Calculated properties

HfO₄Zr [I4₁/a], +4.5% biaxial strain in the (001) plane / PBEsol / lattice constant a: 5.275 Å / density: 7.841 g/cm³ / mean distance to the nearest neighbour: 2.084 Å
S₃SeSn₂ [Imm2], +1.5% biaxial strain in the (001) plane / optB86b-vdW / theoretical smallest direct gap: 0.748 eV
BrCdHgP [Pmm2], +1.5% uniaxial strain along [010] / MACE-MPA-0 (machine-learned potential) (remark: without LO-TO splitting) / highest zone-center phonon: 350 cm-1
Ti4Co7Ge6 [Im-3m], at 3 GPa / r²SCAN / density of states within about 0.4 eV of the Fermi level: 0.526 states/eV per atom
Sc2Ge2Te5 [P-3m1] / LDA / electron effective mass: 0.49 m_e
Br₃IMg₂ [P3m1], at 3 GPa / PET-OMat-S+D3(BJ) (machine-learned potential) / volume: 25.3 Å³/atom
CoFe₂ [R32], -0.75% biaxial strain in the (0001) plane / SCAN / density of states within about 0.2 eV of the Fermi level: 1.320 states/eV per atom
CNTaZr [R3m] / PBE (remark: doubtful: it includes the strain energy of another functional's geometry) / formation energy: -1.24 eV/atom
CoO₃Zn [R3̄], +1% uniaxial strain along [0001], other dimensions held / PW91 / largest spin moment on one atom: 0.660 μB
Li2TiF6 [P42/mnm], -4.5% biaxial strain in the (001) plane / PET-MAD-S 1.6 (machine-learned potential) / energy relative to the unstrained cell: 18.33 meV/atom / mean in-plane stress, positive in tension: -6.673 GPa
NbO₁₀Ta₃ [Pm], +2% biaxial strain in the (001) plane, other dimensions held / PBE / theoretical smallest direct gap: 2.764 eV
YGaAl2N4 [P3m1] / rSCAN / electron effective mass: 0.28 m_e
PtSn4-type IrSn₄, +1.5% biaxial strain in the (001) plane / revPBE / density of states within about 0.2 eV of the Fermi level: 0.378 states/eV per atom
rock-salt CNb / revPBE / theoretical band gap: 0.00 eV [expt.: band gap 0 eV (a metal, no gap)]
B1 AsLa, +1.5% uniaxial strain along [110] / PBE+D3(BJ) / volume: 28.9 Å³/atom [expt.: unstrained AsLa (Fm-3m): volume 29.09 Å³/atom (diffraction)]
Al₂AsP [P4̄m2] / GFN1-xTB (tight binding) / bulk modulus: 69 GPa